Simulation summary

Within DFT-PBEsol, CuAlNI (space group R3m) is found to have an atomic volume of 18 Å³/atom. Within HSE06@PBE, Ba2SrO3 (space group P-3m1) (at 4 GPa) is found to have a calculated minimum direct energy gap of 3.823 eV. LiPdAl$_2$ (space group Fm-3m, cubic) was studied in DFT-PBE, where its a equals 6.104 Å, its ρ$_{calc}$ equals 4.886 g cm⁻³ and its average distance from each atom to its closest neighbor equals 2.643 Å. In experiments on LiPdAl2 (Fm-3m), a = 6.046 Å (diffraction). Within SevenNet-0 (machine-learned potential), WC-type niobium mononitride is found to have an atomic volume of 11 Å³/atom. In the lab, it shows a volume of 10.44 Å³/atom (diffraction). Within rev-vdW-DF2, Bi$_2$O$_3$ (bismuth trioxide) (space group Fd-3m, cubic) is found to have a Poisson's ratio (Voigt–Reuss–Hill average) of 0.295. Within DFT-PBEsol, Pb$_2$TiSnO$_6$ (space group Pmm2, orthorhombic) ((001) plane strained biaxially by +1.5%, remaining dimensions unchanged) is found to have a hole effective mass m$_h$* harmonically averaged over directions of 0.620 mₑ, a strain energy per atom of 5.501 meV per atom and an average in-plane normal stress (+ tensile, − compressive) of 4.731 GPa. wurtzite gallium antimonide (P = 2 GPa) was studied in DFT-r2SCAN, where its ρ$_{calc}$ equals 5.712 g cm⁻³, its average distance from each atom to its closest neighbor equals 2.622 Å and its shortest interatomic distance involving Ga equals 2.622 Å. When GaSb (F-43m) at ambient pressure is measured, the density is 5.62 g/cm³ (298 K). Sr$_2$Cr$_2$SiO$_7$ (space group P2$_1$, monoclinic) was studied in PBE+U, where its magnetization M equals 0.0 μB/atom.